According to vdW-DF-cx, Y2ZnIn (P4/mmm) (+2.4% uniaxial strain along [001]) has a volume per atom of 23.9 Å3/atom.

At the SCAN+rVV10 level, GeS (P3m1, #156) shows a volume per atom of 23.6 Å3/atom. In the lab, GeS (Pnma) shows a volume of 20.48 Å³/atom (diffraction).

At the SevenNet-0 (machine-learned potential) level, ZrV₂NbN₄ (P4/mmm, #123) (remark: not the ground state) shows a volume per atom of 10.4 Å3/atom.

According to r2SCAN, CdMg₃ZnS₂Te₃ (Cm, #8) (-0.8% biaxial strain parallel to (001)) has a volume per atom of 28.2 Å3/atom.

According to optB88-vdW, CsKYInCl₆ (R3, #146) has a volume per atom of 33.4 Å3/atom.

At the r2SCAN level, Ga₃Al₃As₂Sb₄ (P3m1, #156) shows a volume per atom of 27.2 Å3/atom.

According to PBEsol, RbNa₂CuO₂ (Pnnm, #58) has a volume per atom of 17.8 Å3/atom.

At the OFR2 level, hexagonal WC (-3% biaxial strain parallel to (11-20)) shows a volume per atom of 10.0 Å3/atom. Measurements on unstrained WC (P-6m2) find a volume of 10.38 Å³/atom (300 K, diffraction).

According to HSE06, CsScMnCl₆ (P312, #149) has a volume per atom of 32.9 Å3/atom.

At the LAK level, TaCuAl₂ (P4/mmm, #123) shows a volume per atom of 15.1 Å3/atom.

At the PET-OMAD-S+D3(BJ) (machine-learned potential) level, TiSiC₂ (P6₃mc, #186) (P = 10 GPa) shows a volume per atom of 10.8 Å3/atom.

According to MS-PBEl, V (Im-3m, #229) has a volume per atom of 13.4 Å3/atom. Experimentally, it has a volume of 13.85 Å³/atom (diffraction).

According to r2SCAN+D3(BJ)-ATM+SOC, RaIn₂Br₆ (R3, #146) has a volume per atom of 40.3 Å3/atom.

According to PET-OMAD-S (machine-learned potential), MoPd3 (P63/mmc) has a volume per atom of 14.6 Å3/atom.

According to r2SCAN, Ca₂SiGeO₆ (Pmc2₁, #26) has a volume per atom of 12.8 Å3/atom.

According to r2SCAN, YFe₂Ga₂C (P4/mmm, #123) (-1.5% biaxial strain parallel to (001)) has a volume per atom of 13.2 Å3/atom.

At the r2SCAN+rVV10 level, Ge2Bi2O5 (P-3m1) shows a volume per atom of 15.1 Å3/atom.

At the MACE-MPA-0 (machine-learned potential) level, HfTiNS (P6₃mc, #186) shows a volume per atom of 13.3 Å3/atom.

At the HSE06 level, La2Pt4ZnAg3 (C222) (-1% biaxial strain in the (100) plane) shows a volume per atom of 20.4 Å3/atom.

According to LDA, Mo₃Rh (Fm-3m, #225) has a volume per atom of 14.8 Å3/atom.

According to r2SCAN, K₂RbBiF₆ (R3, #146) has a volume per atom of 20.7 Å3/atom.

At the r2SCAN level, MgTi₂C (P6₃/mmc, #194) shows a volume per atom of 15.5 Å3/atom.

At the r2SCAN level, ZrSn₂O₆ (P-31m, #162) shows a volume per atom of 12.2 Å3/atom.

According to HSE06, Pb5S3Se2 (R-3m) (-4.5% uniaxial strain along [0001]) has a volume per atom of 27.3 Å3/atom.

At the LDA level, MnBiSbO6 (P312) (remark: doubtful) shows a volume per atom of 11.5 Å3/atom.

According to LDA, HgGeS (P3m1, #156) (-2.4% biaxial strain parallel to (0001)) has a volume per atom of 22.5 Å3/atom.

According to SG4, 33R-SiC (+3% biaxial strain parallel to (0001)) has a volume per atom of 10.8 Å3/atom. In the lab, unstrained SiC (P3m1) shows a volume of 10.35 Å³/atom (diffraction).

According to PET-OMAD-S (machine-learned potential), BeMgCd₂Te₄ (P-42m, #111) (+1.6% biaxial strain parallel to (001)) has a volume per atom of 30.9 Å3/atom.

At the rVV10 level, In₂Ga₂TeS₅ (Cm, #8) shows a volume per atom of 25.0 Å3/atom.

According to PBEsol, Ta₂CrFe (Fm-3m, #225) (+3% biaxial strain parallel to (001)) has a volume per atom of 14.6 Å3/atom.

At the WC level, Sc₃InS₆ (R3, #146) shows a volume per atom of 20.9 Å3/atom.

According to PBEsol, CoRuPd₄Al₆ (I4/mmm, #139) has a volume per atom of 13.5 Å3/atom.